Simulation summary

Q: What does r2SCAN give for the (100) surface of HfO2 (P42/nmc) (9.0 Å film)?
A: The EA is 1.69 eV.
In experiments on HfO2 (phase not stated), the electron affinity is 2.7 eV.

Q: What does PBE+D3(BJ) give for a two-dimensional crystal of S1 Te1 Ti1 (P3m1, no. 156) (1L)?
A: The formation enthalpy is -0.96 eV/atom.

Q: What does PET-OMat-S (machine-learned potential) give for an I dopant on a Te site (ITe) (site 1 of 2) in Pt3 Se4 Te2 (P3m1, no. 156) (1 in every 8 substituted) (remark: doubtful: it includes the strain energy of another functional's geometry)?
A: The energy of substitution is 0.73 eV.

Task: estimate the PBEsol result for the (100) facet of B3 N1 P2 (Imm2, no. 44) (6.0 Å thick film).
Answer: ionization potential 5.58 eV

Task: estimate the r2SCAN result for a neutral H interstitial (H_i) in FeB-type titanium monosilicide (32-atom cell, Si-rich growth conditions).
Answer: formation enthalpy 0.23 eV

Task: estimate the PBEsol result for the (111) surface of HfRh3 (Pm-3m) (11.2 Å film).
Answer: work function φ 4.66 eV

Task: estimate the r2SCAN result for the (110) facet of Hf1 O4 Sn1 (I4_1md, no. 109) (9.7 Å thick film).
Answer: ionization potential 8.15 eV

Q: What does PBE+D3(BJ) give for H2 Mg4 O5 (P-3m1, no. 164)?
A: The V/N is 8.5 Å3/atom.

Task: estimate the HSE06+D3(BJ) result for the (110) surface of zinc-blende AlAs (F-43m) (10.1 Å film).
Answer: EA 4.35 eV
In the lab, AlAs (zincblende, F-43m) shows an electron affinity of 3.5 eV (298 K).

Q: What does PBE+D3(BJ) give for platinum disulfide (P-3m1, no. 164)?
A: The cell length a is 3.579 Å, the unit cell dimension c is 4.667 Å, the volumetric mass density is 8.312 g/cc, the mean nearest-neighbour distance is 2.392 Å and the mean interlayer d-spacing is 4.668 Å.
When it is measured, a = 3.537 Å (CdI2 type) and the density is 7.66 g/cm³ (298 K).

Task: estimate the r2SCAN result for C5 Ge1 Si4 Sn2 (Cm, no. 8).
Answer: electronic density of states near the Fermi level (within about 0.4 eV) 0.099 states/eV per atom

Q: What does HSE06@PBE give for the (10-10) facet of wurtzite cadmium sulphide (P6_3mc, no. 186) (10.7 Å thick film)?
A: The EA is 4.19 eV.
In the lab, CdS (P63mc) shows an electron affinity of 4.66 eV (photoemission ionisation energy minus band gap).

Q: What does PBEsol give for Co1 Cu1 (P-6m2, no. 187) (remark: without LO-TO splitting)?
A: The highest phonon wavenumber at q = 0 (without LO–TO splitting) is 277 cm-1.

Q: What does LDA+SOC give for the (0001) facet of hcp ruthenium (P6_3/mmc, no. 194) (6.4 Å thick film)?
A: The electronic density of states near the Fermi level (within about 0.2 eV) is 0.958 states/eV per atom.

Q: What does PBEsol give for the (110) facet of Mo2 Ta1 W1 (Fm-3m, no. 225) (9.1 Å thick film)?
A: The electronic density of states near the Fermi level (within about 0.2 eV) is 0.746 states/eV per atom.

Q: What does PBEsol give for the (110) facet of B1 O4 Ta1 (I4_1/amd, no. 141) (8.8 Å thick film)?
A: The EA is 4.67 eV.

Q: What does PBE give for a two-dimensional crystal of In8 S1 Se4 Te3?
A: The calculated E_gap is 1.33 eV.

Q: What does PET-MAD-S 1.6 (machine-learned potential) give for C14 Mg2Y (P6_3/mmc, no. 194)?
A: The V/N is 26.3 Å3/atom.
In experiments on it, the volume is 25.65 Å³/atom (diffraction).

Q: What does LDA give for the (010) facet of Ge1 O4 Sn1 (Pmn2_1, no. 31) (9.3 Å thick film)?
A: The surface formation energy is 1.40 J m-2.

Task: estimate the rev-vdW-DF2 result for a two-dimensional crystal of Br6 Fe1 Ru1 (R3, no. 146) (thickness of 2 layers).
Answer: net spin moment 0.62 μ_B/atom

Q: What does HSE06 give for a Si dopant on an In site (SiIn) (next to 1 In and 3 Se) in Ga1 In3 Se3 Te1 (P3m1, no. 156) (x_Si = 16.7%) (remark: doubtful)?
A: The net spin magnetisation per cell is 0.250 Bohr magnetons and the maximum site-projected spin moment is 0.067 Bohr magnetons.

Task: estimate the LDA result for N1 Ti1 W1 (P3m1, no. 156) (remark: doubtful: it includes the strain energy of another functional's geometry).
Answer: formation enthalpy -1.20 eV/atom

Task: estimate the PBEsol result for the (11-20) surface of PbCdTe2 (R-3m) (4.4 Å film).
Answer: EA 3.94 eV

Task: estimate the PBE result for MoFe3 (P63/mmc).
Answer: electronic density of states near the Fermi level (within about 0.4 eV) 1.184 states/eV per atom, spin polarisation in the vicinity of the Fermi level -24.17 % and maximum site-projected spin moment 0.501 Bohr magnetons

Task: estimate the HSE06 result for the (110) surface of rock-salt BaS (Fm-3m) (6.7 Å film).
Answer: calculated E_gap 2.02 eV
Experimentally, bulk BaS (NaCl type, Fm-3m) has a band gap of 3.81 eV (single crystal, 2 K, indirect, X conduction band to Gamma valence band).

Q: What does LDA give for cubic SrSnO3 (Pm-3m)?
A: The K0 is 174 GPa.

Task: estimate the PBE result for the (100) surface of monoclinic ZrO2 (P21/c) (10.1 Å film) (remark: doubtful: it includes the strain energy of another functional's geometry).
Answer: surface formation energy 1.44 J m-2
As measured, ZrO2 (monoclinic, P21/c) has a mean surface energy of 1.9 J/m² (surface enthalpy, derived from experimental data).

Task: estimate the PBE result for the neutral S vacancy (VS) in Pb1 S2 Ta1 (P6_3/mmc, no. 194) (32-atom supercell) (remark: doubtful).
Answer: electronic density of states near the Fermi level (within about 0.4 eV) 0.335 states/eV per atom

Task: estimate the r2SCAN result for the (100) facet of Al1 As3 Ga2 (Imm2, no. 44) (10.0 Å thick film).
Answer: EA 4.21 eV

Task: estimate the LDA result for the (100) facet of As2 Ca1 Ni2 (I4/mmm, no. 139) (4.1 Å thick film).
Answer: work function φ 4.12 eV

Task: estimate the r2SCAN result for Ca1 Cd3 (Pm-3m, no. 221) (remark: doubtful).
Answer: ⟨vF⟩ 8.575 10⁵ m/s

Q: What does WC give for a neutral H interstitial (H_i) in C3 Hf1 Nb1 Ta1 (P3m1, no. 156) (supercell size: 24 atoms, reference: pure elements) (remark: doubtful: it includes the strain energy of another functional's geometry)?
A: The formation enthalpy is 1.37 eV.